Computed values

formula  symmetry  system  experimental value  theory  result
ReP2O7  Pnnm  -  -  r²SCAN  formation energy per atom -2.03 eV/atom
RhO(OH)  R3m  -  -  optB86b-vdW  calculated E$_{gap}$ 1.11 eV
zircon-type LuPO4  I41/amd  -  -  HSE  net magnetization 0.00 μB per atom
BaAl$_{2}$Te$_{4}$  P4/nbm  -  -  r²SCAN  calculated E$_{g}$^dir 2.03 eV
Yb$_{2}$GeS$_{4}$  P2$_{1}$/m  -  -  r²SCAN  crystallographic density D$_{x}$ 5.81 g/cm^3; energy relative to competing phases 110 meV/atom; cohesive energy 4.31 eV/atom
OsGa2Al  P42/mnm  -  -  GGA-PBE  calculated E$_{gap}$ 0.42 eV
Li₂RbSb  Fm3̄m  -  -  HSE  calculated E$_{gap}$ 1.69 eV
Na3Pt2AuPb3  P-62m  no spin  -  r²SCAN  atomic volume 23.4 A^3/atom
SrNi5Sb3  Cmcm  compare: mixture  -  PBEsol against the same mixture  energy above the competing phase assemblage at the GGA-PBEsol level -17 meV/atom
RbMnTi$_{2}$O$_{6}$  C2/m  -  -  r2SCAN+U+rVV10  atomic volume 13.7 A^3/atom
TaCo$_{3}$B$_{2}$  P6/mmm  -  -  GGA-PBE  incompressibility 284 GPa
HoSBr  Pmmn  -  -  r2SCAN+rVV10  atomic volume 28.5 A^3/atom
ordered Ba$_{0.5}$Sr$_{0.5}$O  P$\bar{6}$m2  -  -  r²SCAN  atomic volume 18.7 A^3/atom
scheelite-type bismuth arsenate  -  -  -  HSE  calculated E$_{gap}$ 4.40 eV
RaSrSnO$_{4}$  C2/m  -  -  r²SCAN  crystallographic density D$_{x}$ 7.27 g/cm^3; energy relative to competing phases 30 meV/atom; cohesive energy 5.09 eV/atom
RhPdBi$_{4}$  P4/mmm  -  -  r²SCAN  shear modulus 19 GPa; Young's modulus E 52 GPa
LaPdGe  C2/m  -  -  r²SCAN  crystallographic density D$_{x}$ 7.63 g/cm^3; energy relative to competing phases 66 meV/atom; density of states at the Fermi energy 0.59 per eV per atom
CsFeF$_{4}$  P4/mmm  -  CsFeF4 (α): Néel temperature 160 K (magnetic susceptibility)  r2SCAN+U fit to orders, Monte Carlo  T_N (fit to magnetic configurations) 202 K
ScCrO3  R-3  double counting: following, kelvin: 600  -  PBEsol+DMFT at 600 K, paramagnetic  paramagnetic bandgap E$_{g}$ calculated with DMFT 3.0 eV; largest long-lived local moment along one axis in paramagnetic DMFT 2.9 Bohr magnetons; maximum instantaneous local moment along a single axis (DMFT) 3.07 Bohr magnetons
LaGdFeSi$_{2}$  C2/m  -  -  GGA-PBE  crystallographic density D$_{x}$ 6.49 g/cm^3; energy relative to competing phases 69 meV/atom; cohesive energy 4.99 eV/atom; density of states at the Fermi energy 0.67 per eV per atom
MnFeAsO$_{6}$  P4$_{2}$nm  -  -  r2SCAN+U  net magnetization 0.00 μB per atom
K$_{4}$TeI$_{2}$  P4$_{1}$22  compare: mixture  -  PBE against the same mixture  PBE decomposition energy E$_{d}$ (compound minus competing-phase mixture) 66 meV/atom
Ti$_{3}$TaC$_{4}$  I4/mmm  -  -  r²SCAN  atomic volume 10.4 A^3/atom
MnMoCl$_{6}$  R$\bar{3}$  -  -  r2SCAN+U  crystallographic density D$_{x}$ 3.24 g/cm^3; energy relative to competing phases 45 meV/atom
Ni(NH$_{3}$)$_{2}$Cl$_{2}$ (diamminenickel(II) chloride)  C2/m  -  -  r2SCAN+rVV10  maximum local moment m$_{max}$ 1.58 Bohr magnetons; magnetisation μ$_{0M}$ 0.00 T; ferromagnetic stabilization energy relative to the lowest competing magnetic order -6 meV per magnetic atom
BeRe2O8  P-3m1  -  -  r2SCAN+rVV10  net magnetization 0.00 μB per atom
CsNa$_{2}$FeF$_{6}$  R$\bar{3}$  -  -  r2SCAN+U  formation energy per atom -2.88 eV/atom
Cs$_{2}$CaThO$_{4}$  Pnnm  -  -  r²SCAN  atomic volume 19.9 A^3/atom
δ-titanium hydride  Fm$\bar{3}$m  -  band gap 0 eV (metallic, no gap)  GGA-PBE  calculated E$_{gap}$ 0.00 eV
NiTeSe  P2$_{1}$/c  -  -  r²SCAN  atomic volume 21.1 A^3/atom
KCrSnO$_{4}$  Pm  -  -  r²SCAN  maximum local moment m$_{max}$ 2.46 Bohr magnetons; magnetisation μ$_{0M}$ 0.00 T; ferromagnetic stabilization energy relative to the lowest competing magnetic order -7 meV per magnetic atom
Na$_{2}$MnFeO$_{4}$  P2/m  double counting: following, kelvin: 600  -  PBEsol+DMFT at 600 K, paramagnetic  paramagnetic bandgap E$_{g}$ calculated with DMFT 1.7 eV; largest long-lived local moment along one axis in paramagnetic DMFT 4.7 Bohr magnetons; maximum instantaneous local moment along a single axis (DMFT) 4.76 Bohr magnetons